At the r2SCAN meta-GGA level, CsClO3 (R3m) shows a calculated band gap of 5.79 eV.
According to HSE06 hybrid DFT, caesium tungstate (Pnma) has a calculated band gap of 6.40 eV.
At the HSE06 hybrid DFT level, low-temperature orthorhombic sodium cyanide (Pmmn) shows a calculated band gap of 6.88 eV.
At the HSE06 hybrid DFT level, Li2Be2SiTe5 (Imm2) shows a calculated band gap of 1.07 eV.
At the HSE06 hybrid DFT level, zavaritskite (BiOF) (P4/nmm) shows a calculated band gap of 4.51 eV. Experiment gives BiOF (P4/nmm) a band gap of 3.93 eV (powder, diffuse reflectance).
According to HSE06 hybrid DFT, CaICl3 (P2/m) has a calculated band gap of 2.86 eV.
At the r2SCAN meta-GGA level, V4Be2C5 (P-3m1) shows a calculated band gap of 0.00 eV.
According to HSE06 hybrid DFT, Ga12P10Se2S (P21) has a calculated band gap of 2.39 eV.
At the DD-RSH-CAM with spin-orbit coupling level, P3NSe3 (R3) shows a calculated band gap of 2.39 eV.
At the HSE06 hybrid DFT level, CsLa2CuTeSe3 (Cmcm) shows a calculated band gap of 1.97 eV.
According to HSE06 hybrid DFT, CsMnSb (P4/nmm) has a calculated band gap of 1.40 eV.
According to HSE06 hybrid DFT, In2HfBr6 (P-3) has a calculated band gap of 3.10 eV.
According to r2SCAN meta-GGA, Ta3VN6 (Cmm2) has a calculated band gap of 0.00 eV.
According to HSE06 hybrid DFT, lithium trifluoroberyllate (R-3) has a calculated band gap of 9.77 eV.
According to an optimally tuned hybrid with spin-orbit coupling, HgAl2Se4 (Fd-3m) has a calculated band gap of 1.64 eV.
At the HSE06 hybrid DFT level, strontium hydride chloride (P4/nmm) shows a calculated band gap of 5.07 eV.